Compound & Symmetry & System & Theory & Remark & Result & expt. \\
\hline
tetragonal Fe2Pd3Au & P4/mmm & FM ordering & LDA & - & net magnetization 1.11 μB/atom & - \\
bcc Fe & Im-3m & +3% biaxial strain in the (110) plane & PBEsol+DMFT & - & calculated energy band gap 0.00 eV & unstrained Fe (Im-3m): band gap = 0 eV (a metal, no gap) \\
InMgSb & R3m & - & rMS-RPBEl & - & DOS within ~0.2 eV of EF 0.333 states/eV per atom & - \\
tetragonal SrPbSn2O6 & P42/mcm & - & PBEsol & - & ΔEf -1.92 eV atom⁻¹ & - \\
cubic Ta7Ni & Im-3m & - & LDA & - & DOS within ~0.2 eV of EF 0.989 states/eV per atom & - \\
ZrCr6Ge6 & P6/mmm & -2.25% uniaxial strain along [0001] & vdW-DF-cx & - & calculated energy band gap 0.00 eV & - \\
AlB5N3Sb3 & Amm2 & - & SCAN & doubtful & DOS within ~0.4 eV of EF 0.233 states/eV per atom & - \\
rhombohedral HfW3C2N2 & R-3m & cell parameters taken from HfTi3C2N2 & HISS & - & calculated energy band gap 0.00 eV & - \\